First-principles data

| crystal | space group | system | theory | result | experimental value |
|---|---|---|---|---|---|
| AlGeSbO6 | P42nm | - | r2SCAN | modulus of rigidity 140.1 GPa; Young's modulus 351 GPa | - |
| KNi4F12 | R-3 | - | r2SCAN+U | formation enthalpy -2.1 eV/atom | - |
| monoclinic Co1 Mn1 O4 Si1 | Cc, monoclinic | - | r2SCAN+U | cell volume per atom 12 Å³/atom | - |
| orthorhombic CaPbMn2O6 (calcium lead manganese oxide) | Pmn2_1, orthorhombic | - | r2SCAN+U | largest atom-resolved magnetic moment 3.01 μ_B; spontaneous magnetization 0.64 T; absolute spin polarisation at the Fermi level 49 % | - |
| ThIn | P213 | - | PBEsol | total magnetic moment per atom 0.0 Bohr magnetons per atom | - |
| triclinic Fe8 Ge3 O16 | P1, triclinic | transition: Curie | r2SCAN+U fit to orders, Monte Carlo | TC from Jij fitted to energies of spin configurations 305 K | - |
| rhombohedral Li3CuW2O8 (lithium copper tungsten oxide) | R-3m, rhombohedral | - | r2SCAN | cell volume per atom 11 Å³/atom | - |
| hexagonal SrMnO2 (strontium manganese oxide) | P6_3mc, hexagonal | - | r2SCAN+U | total magnetic moment per atom 0.0 Bohr magnetons per atom | - |
| In(OH)2F·H2O | P21 | - | r2SCAN+rVV10 | cell volume per atom 8 Å³/atom | - |
| orthorhombic F2 O5 Si3 | Ama2, orthorhombic | - | DD-RSH-CAM | theoretical bandgap energy 12.8 eV | - |
| SrCa(CO3)2 | R-3 | - | r2SCAN | total magnetic moment per atom 0.0 Bohr magnetons per atom | - |
| hexagonal YH3 (yttrium hydride) | P6_3cm, hexagonal | - | QSGW | theoretical bandgap energy 1.5 eV | YH3 (P63cm): optical gap 2.66 eV (at room temperature, by optical transmission, on an epitaxial film) |
| orthorhombic Ge3 N4 | Cmmm, orthorhombic | - | HSE06 | theoretical bandgap energy 1.3 eV | - |
| orthorhombic KTl2AuO2 (potassium thallium gold oxide) | Pnnm, orthorhombic | - | rev-vdW-DF2 | cell volume per atom 23 Å³/atom | - |
| rhombohedral RbTaSe3 (rubidium tantalum selenide) | R3m, rhombohedral | - | r2SCAN+rVV10 | total magnetic moment per atom 0.0 Bohr magnetons per atom | - |
| rhombohedral C2 K2 Ni1 O6 | R-3m, rhombohedral | - | r2SCAN+rVV10 | ρ_calc 3.36 g/cm3; formation energy with respect to competing phases 26 meV per atom; cohesion energy 5.27 eV/atom | - |